DFT results

Task: estimate the HSE06 result for Bi2 O6 Tl1 (P42/mnm).
Answer: ΔHf -0.70 eV per atom

Q: What does Boltzmann equation in r2SCAN give for MgGa2SiN4 (I-42m)?
A: The r2SCAN BTE coherent share of κ_lat at 300 K is 0.16 %, the highest-to-lowest directional ratio of lattice thermal conductivity κl at 300 K obtained by solving the BTE with r2SCAN force constants is 1.10, the lattice thermal conductivity along the least conductive direction at 300 K (BTE, r2SCAN) is 80.96 W/(m·K), the mean relative spectral width of the phonon modes at 300 K from Boltzmann transport theory at the r²SCAN level is 0.37 %, the average lattice thermal conductivity at 300 K from the Boltzmann transport equation with r2SCAN is 86.31 W/(m·K) and the r2SCAN orientationally averaged lattice thermal conductivity κ_lat for 20 nm grains at 300 K is 11.36 W/(m·K).

Q: What does the bands' velocities (r2SCAN, with PBEsol's spin-orbit correction) give for Sr2PtZn3 (Fmmm)?
A: The ħω_p (r2SCAN, incl. any SOC correction) is 4.28 eV.

Q: What does r2SCAN+rVV10 give for Ag2 Ba2 Ce1 S5 (C2/m)?
A: The K0 is 52 GPa.

Q: What does r2SCAN give for CdAl4As4Se (R3m)?
A: The ΔHf is -0.64 eV per atom.

Task: estimate the PBEsol result for Cu6 Ge1 Zn1 (P-6m2).
Answer: electron-phonon resistivity at 300 K 6.7 micro-ohm cm

Task: estimate the r2SCANh result for Ca1 In2 O4 (P21/c) (remark: without LO-TO splitting).
Answer: maximum zone-center phonon frequency (no LO-TO splitting) 703 cm-1

Task: estimate the r2SCANh result for CuAlGeSe4 (I-4).
Answer: cell volume per atom 23.3 A^3/atom

Task: estimate the r2SCAN result for MoOF3 (P21/c).
Answer: ΔHf -2.54 eV per atom

Task: estimate the r2SCAN, with a whole hole result for Cu3 F6 K1 O8 P3 (C2/c).
Answer: absorption cross-section at the first O K-edge peak with a full core hole 0.134 Mb, position of the lowest-energy peak in the oxygen K-edge X-ray absorption spectrum calculated with a full 1s core hole 531.04 eV, position of the first maximum in the first derivative of the full-core-hole O K-edge XAS spectrum 530.6 eV and photon energy of the most intense O 1s NEXAFS resonance with a full core hole 536.5 eV

Q: What does HSE06 give for monticellite (CaMgSiO4) (Pnma) (temperature: 300)?
A: The lattice thermal conductivity along the c axis at 300 K (BTE, HSE06) is 6.72 W/(m·K).
Measurements on it find a thermal conductivity of 3.31 W/(m K) (polycrystal, 98.3% dense, 308 K, steady state on a machined disk).

Task: estimate the r2SCAN+U result for Ca3 Fe1 Mo1 O7 (Cm).
Answer: site magnetic moment (max.) 3.85 Bohr magnetons, spontaneous magnetization 0.00 T and E(lowest non-FM order) − E(FM) -183 meV per magnetic atom

Task: estimate the r2SCAN, intrinsic part, bands filled at 300 K result for Al1 Bi12 O20 (I23).
Answer: r2SCAN spin Hall conductivity with spin polarization parallel to the spin current 39 ħ/e S/cm and spin Hall conductivity σSH from the r2SCAN meta-GGA 53 ħ/e S/cm

Q: What does PBE0 give for Ca2 Hf1 O4 (Pbca)?
A: The calculated Eg (direct) is 6.93 eV, the D_calc is 5.56 g/cm³ and the signed distance to the hull of all other phases (positive above) is 29 meV/atom.

Task: estimate the r2SCAN result for ScAlN2 (Pna21).
Answer: shear modulus 67 GPa and Young's modulus 178 GPa

Q: What does r2SCAN give for Co1 Ge1 Sm1 (Pnma)?
A: The shear modulus is 51 GPa and the Young's modulus is 122 GPa.